First-principles data

Q: What does VASP (PBEsol with hybrid band edges) give for GaP, doped with 10^15.4 cm⁻³ Be, grown at 700 °C with anion share 0.2 and 10^−2 bar of hydrogen, annealed at 500 °C?
A: The log10 of the p-type carrier density in 1/cm³ is 15.40 and the supersaturation Δμ is -1.28 eV.

Q: What does r2SCAN+rVV10 give for Ba3HfTi2O9 (P-3m1)?
A: The V/N is 13.2 Å³ per atom.

Task: estimate the HSE06+D3 result for monoclinic TaOF₂ (C2/m, monoclinic).
Answer: calculated band gap 1.39 eV

Q: What does band-to-band tunnelling in the simulated diode, from HSE06-matched PBE bands give for 1.15 µm of AlGaAs2, doped to 1e15 cm⁻³ (remark: an upper limit)?
A: The tunneling current density at breakdown (log10) is -20 A/cm².

Q: What does DFT-r2SCAN give for orthorhombic ZrAu₃ (Pmmn, orthorhombic)?
A: The V/N is 18.3 Å³ per atom.

Task: estimate the DFT-r2SCAN result for rhombohedral CsGdO₂ (R3̄m, rhombohedral).
Answer: maximum local moment m_max 6.87 μ_B, μ_0M 0.00 T and energy advantage of parallel spin alignment over the best alternative arrangement -4 meV per magnetic atom

Task: estimate the DFT-r2SCAN result for tetragonal HfMoO₂(PO₄)₂ (P4/n, tetragonal).
Answer: net magnetization 0.00 Bohr magnetons per atom

Task: estimate the r2SCAN+rVV10 result for orthorhombic NaBaSb (Pnma, orthorhombic).
Answer: net magnetization 0.00 Bohr magnetons per atom

Q: What does our DFT code (r2SCAN) give for MoS2, doped with 10^20.5 cm⁻³ Nb, grown at 400 °C with anion share 0.3 (remark: an upper limit)?
A: The log10 of the compensating charge concentration in cm⁻³ is 12.

Q: What does ΔSCF r2SCAN give for ClV⁺ in strained 3C-SiC (ε = (+0.5, −0.5, +0.5)%)?
A: The ZPL energy is 0.8392 eV.

Task: estimate the effective-mass theory with HSE06 parameters and dopant level, in ionisation statistics result for Mg-doped InP (2.3×10¹³ cm⁻³) under +0.6% strain.
Answer: temperature of free-carrier freeze-out 40.6 K

Q: What does r2SCAN+rVV10 give for CrTiO5 (Cc)?
A: The V/N is 12.9 Å³ per atom.

Q: What does r2SCAN+rVV10 give for the cubic PdBi₂ (331) surface (Fm3̄m, cubic)?
A: The specific surface energy is 0.72 J/m^2.

Q: What does r2SCAN+rVV10 give for tetragonal LiInO₂ (lithium indium oxide) (I4₁/amd, tetragonal)?
A: The conduction-band density of states effective mass is 0.31 m0, the smallest principal value of the conduction-band effective mass tensor is 0.31 m0, the electron effective mass in the heaviest direction is 0.32 m0, the splitting between the lowest and next conduction bands at the conduction band minimum is 3.48 eV, the hole DOS mass is 5.46 m0 and the lowest hole effective mass in any crystal direction is 0.88 m0.

Experimentally, Sr3V2O8 (R-3m) has a volume of 14.10 Å³/atom (diffraction).
Q: What does r2SCAN+rVV10 give for rhombohedral Sr₃V₂O₈ (strontium orthovanadate) (R3̄m, rhombohedral)?
A: The V/N is 13.8 Å³ per atom.

In the lab, TaON (phase not stated) shows a band gap of 2.4 eV (approximate).
Task: estimate the DFT-HSE06 result for cotunnite-type tantalum oxynitride.
Answer: calculated band gap 3.24 eV